## TiAsTe in Immm
r2SCAN results
volume: 20 Å³ per atom
experiment: volume 20.00 Å³/atom (153 K, diffraction)

## dipotassium hexachlorotungstate in I4/m
r2SCAN+rVV10 results
volume: 26 Å³ per atom

## divanadium pentoxide in P2<sub>1</sub>
r2SCAN results
volume: 13 Å³ per atom
experiment: V2O5 (Pmmn): volume 12.65 Å³/atom (diffraction)

## LuUO<sub>4</sub> in I4<sub>1</sub>/amd
r2SCAN results
volume: 12 Å³ per atom

## KCuFe<sub>2</sub>O<sub>4</sub> in P2<sub>1</sub>
r2SCAN results
volume: 15 Å³ per atom

## LiBa2AgAs2 in P-6m2
r2SCAN+rVV10 results
volume: 27 Å³ per atom

## digallium trisulfide in R3m
r2SCAN results
volume: 21 Å³ per atom
experiment: Ga2S3 (Cc): volume 21.34 Å³/atom (294 K, diffraction)

## Li<sub>2</sub>BaGeS<sub>4</sub> in I-42m
r2SCANh results
volume: 23 Å³ per atom

## Rh2CuIn in Fm-3m
r2SCAN results
volume: 15 Å³ per atom

## CuMnF<sub>4</sub> in Pc
r2SCAN+U results
volume: 12 Å³ per atom

## CsPtF3 in Pm-3m
r2SCAN results
volume: 17 Å³ per atom

## Sc<sub>2</sub>NiSb<sub>2</sub> in Pn-3m
r2SCAN results
volume: 22 Å³ per atom